First-principles data

| Crystal | Space group | Case | Method | VBM depth below vacuum [eV] | measured |
|---|---|---|---|---|---|
| tetragonal TiSrO3 (100) | No. 140 | 5.4 Å film | LDA | 5.84 | TiSrO3 (cubic perovskite, Pm-3m): ionisation energy = 7.5 eV ((001) face, photoelectron spectroscopy) |
| A-type Lu2O3 | P-3m1 | (0001) surface, 17.3 Å film | PBE+D3(BJ) | 6.46 | - |